Crystal & Space group & Case & expt. & Theory & Remark & Result \\
\hline
rhombohedral Al5 As7 In3 P1 & R3m & Al$_{\mathrm{In}}^{×}$ center (site 1 of 3), 48-atom cell & - & B3PW91 & - & calculated maximum gap around the Fermi energy 1.914 eV; calculated energy separation between the highest filled and lowest empty states 1.914 eV \\
Ni2 Si1 Zr1 & - & film, in (10$\bar{1}$0) orientation,, about 10 Å thick (on the ordered crystal's own axes), with Pt for the outermost Ni & - & optB88-vdW & - & N(E) within ~0.2 eV of E$_{F}$ 0.696 states/eV per atom \\
Mg4La2IrRh & Amm2 & (010) surface, 4.1 Å film & - & DFT-PBEsol & doubtful & N(E) within ~0.2 eV of E$_{F}$ 0.648 states/eV per atom \\
corundum-type vanadium sesquioxide(10$\bar{1}$1) slab & R$\bar{3}$c & 6.0 Å film & bulk V2O3 (monoclinic, antiferromagnetic insulator, C2/c): band gap 0.75 eV (single crystal, optical conductivity) & DFT-HSE06 & - & calculated electronic band gap 1.0 eV \\
tetragonal Fe1 Pt2 Zn1(110) slab & P4/mmm & 3.9 Å film & - & WC & doubtful: it includes the strain energy of another functional's geometry & specific surface energy 2.2 J m⁻² \\
hexagonal tantalum carbide & P$\bar{6}$2m & - & - & DFT-HSE06 & - & calculated electronic band gap 0.0 eV \\
Fe2CoNi3 & Cmmm & - & - & DFT (LDA) & - & net spin moment 1.5 μB per atom \\
monoclinic In1 S3 Si1 & C2/m & free-standing 2D crystal, 1 layer & - & r2SCAN+D3(BJ) & - & ionization potential 6.2 eV \\